Calculated properties

InTe2 (space group Pa-3)
functional: rVV10
volume: 36.1 Å³ per atom

Bi2CdRb2Sr (space group P-4m2)
functional: PET-OMAD-S (machine-learned potential)
volume: 39.4 Å³ per atom

Nb2MoWS6Se2 (space group P1), -2% biaxial strain in the (001) plane
functional: rev-vdW-DF2
volume: 18.4 Å³ per atom

P4TaTi3 (space group C2)
functional: r²SCAN
volume: 15.6 Å³ per atom

Fe3Si2 (space group R-3m), under biaxial strain of -2.25% in the (0001) plane
functional: OFR2
volume: 11.8 Å³ per atom

HfN4Ti2Zr (space group R3m), at p = 3 GPa
functional: GGA-PBEsol
volume: 10.4 Å³ per atom

chi-Co3W, under biaxial strain of +1.6% in the (10-10) plane
functional: HSE
remark: doubtful
volume: 11.9 Å³ per atom
experiment: unstrained Co3W (P63/mmc): volume 11.69 Å³/atom (diffraction)

Cl3FeRb (space group Pm-3m), -1.5% [001] uniaxial strain
functional: r²SCAN
remark: doubtful: the cells may be in different spin or electronic states, so their differences needn't come from the stated change
volume: 23.7 Å³ per atom

Cl8SrY2 (space group P4/mmm)
functional: r²SCAN
volume: 27.1 Å³ per atom

Ge2MoTi2 (space group P4/mbm)
functional: GGA-PBEsol
volume: 15.2 Å³ per atom

Ta4Nb3W (space group P4/mmm), -1.6% uniaxial strain along [100]
functional: r²SCAN
volume: 17.7 Å³ per atom

Au2Ga2LaPd (space group P-3m1)
functional: r²SCAN
volume: 20.0 Å³ per atom